ZrTiNi2Pd2 (Cmmm, orthorhombic), 1/1 superlattice by MACE-MPA-0 (machine-learned potential) → bulk modulus 132 GPa
HfBiSb (P4/nmm, tetragonal), 1/1 superlattice by PET-MAD-S 1.6 (machine-learned potential) → bulk modulus 84 GPa
MgZnC (P3m1, trigonal), 3/3 superlattice by DFT (PBEsol) → bulk modulus 116 GPa
SrNi2Ge (Pmmn, orthorhombic) by PET-OMat-S (machine-learned potential) → bulk modulus 60 GPa
HfZrFe7 (C2/m, monoclinic), 2/2 superlattice by PET-OMat-S (machine-learned potential) → bulk modulus 148 GPa
SrCuP (P-6m2, hexagonal) by hybrid DFT (HSE06) → bulk modulus 68 GPa
AgGaSeS (Pmm2, orthorhombic), 3/3 superlattice by DFT (r2SCAN) → bulk modulus 63 GPa
3R-NbS2 (R3m, rhombohedral) by rev-vdW-DF2 → bulk modulus 54 GPa; vs experimental value: bulk modulus 57 GPa (3-layer polytype, powder X-ray diffraction in a diamond anvil cell to 14 GPa)
Cu4SnGeS6 (P1, triclinic), 1/1 superlattice by PET-OMat-S+D3(BJ) (machine-learned potential) → bulk modulus 78 GPa
Y2NiRh (Pmmn, orthorhombic), 2/2 superlattice by SevenNet-0 (machine-learned potential) → bulk modulus 89 GPa
HoOH (F-43m, cubic) by DFT (r2SCAN) → bulk modulus 137 GPa
Heusler FeCo2Ge (Fm-3m) by PET-OMat-S (machine-learned potential) → bulk modulus 168 GPa
InGaAs2 (P3m1, trigonal), 2/2 superlattice by DFT (r2SCAN) → bulk modulus 64 GPa
Ti2Ni3 (I4/mmm, tetragonal) by EAM (force field) (remark: doubtful: it relaxed to a cell whose proportions differ from the given one's by over 8%) → bulk modulus 128 GPa
TiPtSi2 (Cmcm, orthorhombic) by SevenNet-0 (machine-learned potential) (remark: doubtful: it relaxed to a cell whose proportions differ from the given one's by over 8%) → bulk modulus 127 GPa
Mg2SiGeO6 (C2/m, monoclinic), 1/1 superlattice by rigid-ion Morse (force field) → bulk modulus 203 GPa